How well do first-principles methods describe Sr-hardystonite (Sr2ZnSi2O7)?

### Lattice constant a
| source | value | notes |
|---|---|---|
| hybrid DFT (HSE06) | 8.018 Å | calculated |
| measured | 7.956 Å | single crystal, single-crystal X-ray diffraction |

### Lattice constant c
| source | value | notes |
|---|---|---|
| hybrid DFT (HSE06) | 5.181 Å | calculated |
| measured | 5.136 Å | single crystal, single-crystal X-ray diffraction |

### Highest zone-center phonon (calculated without LO-TO splitting)
| source | value | notes |
|---|---|---|
| r2SCAN0 | 1041 cm⁻¹ | calculated |
| DFT (r2SCAN) | 1008 cm⁻¹ | calculated |
| measured | 1007 cm⁻¹ | powder, FT-IR absorption in KBr discs |

### Static dielectric constant
| source | value | notes |
|---|---|---|
| r2SCAN0 | 7.8 | calculated |
| DFT (r2SCAN) | 8.17 | calculated |
| measured | 8.4 | polycrystal, microwave measurement |
| measured | 8.5 | by microwave measurement, on a polycrystal |